1. lead diselenide (space group I4/mcm, #140), at p = 0.5 GPa: MACE-MPA-0 (machine-learned potential) volume 27.1 Å³/atom
2. TiReSn2S8 (space group C2/m), on the lattice of ZrReSn2S8: PBEsol calculated band gap 0.00 eV
3. O₈P₂SrTa (space group C2/m, #12): PET-OMAD-S (machine-learned potential) volume 13.6 Å³/atom
4. LiYSSe (space group R3m): PBEsol lowest optical phonon at the zone centre (negative if imaginary) 136.5 cm⁻¹, mean electronic relative permittivity 6.717, long-wavelength refractive index (mean over directions) 2.592, birefringence (extraordinary less ordinary index) -0.247
5. CdMgSSe₂Zn (space group Cc, #9), +1.5% uniaxial deformation along [010]: r2SCAN (remark: without LO-TO splitting) highest zone-center phonon frequency 334 cm-1
6. Nb₃SSe₇W (space group P3m1, #156): rVV10 lowest optical phonon at the zone centre (negative if imaginary) 10.95 cm⁻¹
7. MgBeSn2P2As2 (space group P1), +2% biaxial strain in the (001) plane: PBEsol (remark: without LO-TO splitting) highest zone-center phonon frequency 519 cm-1
8. chalcopyrite copper aluminum selenide: r2SCAN (remark: without LO-TO splitting) highest zone-center phonon frequency 367 cm-1
9. SrCrO4 (space group I41/amd): PBEsol static dielectric constant 7.5
10. AlGa₃N₃Sb (space group Cm, #8): optB88-vdW density of states within about 0.2 eV of the Fermi level 0.188 states/eV per atom
11. PPt₅Sn (space group P4/mmm, #123): r2SCAN lowest optical phonon at the zone centre (negative if imaginary) 49.61 cm⁻¹
12. InAl3N2As2 (space group P3m1), at 5 GPa: PET-MAD-S 1.6 (machine-learned potential) lowest optical phonon at the zone centre (negative if imaginary) 56.62 cm⁻¹
13. SnSO (space group P21212): LDA density of states within about 0.4 eV of the Fermi level 0.098 states/eV per atom
14. Be₂F₅Rb (space group C2, #5), shear strain of +1.5% between the [010] and [100] directions: TASK calculated band gap 11.36 eV
15. GePtZr (space group F4̄3m, #216), at p = 6 GPa: HSE06 volume 18.8 Å³/atom; vs experimental value: GePtZr (Pnma) at ambient pressure: volume = 16.91 Å³/atom (295 K, diffraction)
16. O₈Sr₆Zr (space group Fm3̄m, #225), +4.5% uniaxial deformation along [111]: CAM-B3LYP calculated smallest direct gap 8.111 eV
17. Y6Co4NiPd (space group I4/mmm), +2.4% uniaxial strain along [100]: r2SCAN lowest optical phonon at the zone centre (negative if imaginary) 63.75 cm⁻¹
18. LiZrPtIn (space group F-43m), +1% biaxial strain in the (001) plane: DD-PBE0 calculated smallest direct gap 1.778 eV
19. PdRu (space group P4/nmm, #129): r2SCAN volume 14.2 Å³/atom
20. wurtzite CdTe (space group P63mc), +1% biaxial strain in the (11-20) plane: PBEsol energy relative to the unstrained cell 1.326 meV/atom, mean in-plane stress, positive in tension 0.625 GPa
21. AlSn3C3N (space group Pm): PBEsol calculated smallest direct gap 0.895 eV
22. Mg3Cd5S8 (space group R3m): vdW-DF-cx formation energy -1.03 eV/atom
23. Al₂InN₄Sc (space group P2/m, #10): PBEsol (remark: doubtful) mean electron effective mass 0.55 m_e
24. PdTe₄Ti (space group P3̄m1, #164): PBEsol formation energy -0.50 eV/atom